optPBE-vdW predicts that In2CoCa (Cmcm, orthorhombic) has a calculated electronic band gap of 0.00 eV.
HSE06 gives ZnNbNO (P4/nmm, tetragonal) a calculated electronic band gap of 0.00 eV.
r²SCAN0 gives Cd5OTe4 (I-4m2, tetragonal) (at 2 GPa) a calculated electronic band gap of 2.25 eV.
HSE06 gives TaSr2NO3 (Immm, orthorhombic) (-1.5% biaxial strain in the (001) plane) a calculated electronic band gap of 1.77 eV.
HSE06 predicts that Al4NiCoRh2 (R-3m, rhombohedral) (on the lattice of Rh2CoPtAl4) has a calculated electronic band gap of 0.00 eV.
Experiment gives PbSe0.5Te0.5 (alloy, Fm-3m) a band gap of 0.3 eV (300 K, optical gap). evGW@r²SCAN predicts that Pb2SeTe (Imma, orthorhombic) has a calculated electronic band gap of 0.50 eV.
HSE06 gives MnCs2F2Br4 (I4/mmm, tetragonal) (on the lattice of Cs2MnF2Cl4) a calculated electronic band gap of 0.42 eV.
BEEF-vdW gives L12 Ir3Hf (at 2 GPa) a calculated electronic band gap of 0.00 eV.
AM05 gives NbHf2AlO8 (I-4m2, tetragonal) (-0.8% biaxial strain in the (001) plane) a calculated electronic band gap of 2.52 eV.
DD-RSH-CAM gives Rb3K2LiSb2 (R-3m) a calculated electronic band gap of 1.48 eV.
OFR2 gives V7Ta (I4/mmm, tetragonal) (+4.5% shear strain between [001] and [100]) a calculated electronic band gap of 0.00 eV.
RS-DDH gives Sn2Ba7Li2P12O40 (P-1, triclinic) a calculated electronic band gap of 6.74 eV.
LDA predicts that Cu2AgNi3 (P3m1, trigonal) has a calculated electronic band gap of 0.00 eV.
r²SCAN+SOC gives PbAlTa4 (I422, tetragonal) a calculated electronic band gap of 0.00 eV.
r2SCAN gives Al2MnV (P4/mmm, tetragonal) (+3% biaxial strain in the (001) plane) a calculated electronic band gap of 0.00 eV.
r2SCAN gives Ti2NaO4 (Imm2, orthorhombic) a calculated electronic band gap of 0.00 eV.
GW (G0W0 from PBEsol) predicts that PbCaTe2 (P4/mmm, tetragonal) has a calculated electronic band gap of 1.40 eV.
HSEsol predicts that HgBe3S3Te (P3m1) has a calculated electronic band gap of 1.24 eV.
r2SCAN predicts that Pt7Cr (I4/mmm, tetragonal) (-1.5% uniaxial strain along [001]) has a calculated electronic band gap of 0.00 eV.
mBEEF predicts that HgPb2Se2Cl2 (C2/m, monoclinic) has a calculated electronic band gap of 1.90 eV.
AM05 predicts that IrCu4Ag (P3m1) has a calculated electronic band gap of 0.00 eV.
HSE03+SOC predicts that Cu3BeS4 (P-43m, cubic) has a calculated electronic band gap of 0.00 eV.
HISS gives SnCu2Sr2Ge3 (Amm2, orthorhombic) a calculated electronic band gap of 0.00 eV.
HSE06 predicts that Au2NiMg3 (P4/mmm, tetragonal) has a calculated electronic band gap of 0.00 eV.
B1WC predicts that SnAs4Se7 (P-3m1, trigonal) (+1.2% uniaxial strain along [11-20]) has a calculated electronic band gap of 0.70 eV.
In experiments on unstrained NbYBa2O6 (Fm-3m), the band gap is 3.8 eV (powder, diffuse reflectance). HSE06@PBE predicts that double perovskite NbYBa2O6 (+0.8% biaxial strain in the (001) plane) has a calculated electronic band gap of 4.82 eV.
HSE06 gives Sr5PbSe6 (P-31m) a calculated electronic band gap of 3.08 eV.
WC predicts that BaTeWO6 (P3) has a calculated electronic band gap of 3.03 eV.
PBEsol predicts that NiTaTiSi5 (P4/mmm, tetragonal) has a calculated electronic band gap of 0.00 eV.
HSE06 predicts that Pt2BiN3 (P21) has a calculated electronic band gap of 0.00 eV.
Experiment gives Ga0.5In0.5As (alloy) a band gap of 0.8 eV (polycrystal, 100 K, direct, n = 5e16 to 2.5e18 cm-3, photoconductivity). evGW@r²SCAN predicts that CuAu-I ordered GaInAs2 (P-4m2, tetragonal) has a calculated electronic band gap of 0.75 eV.
HSE06 gives PbCdF6 (R-3, rhombohedral) (at 6 GPa) a calculated electronic band gap of 4.53 eV.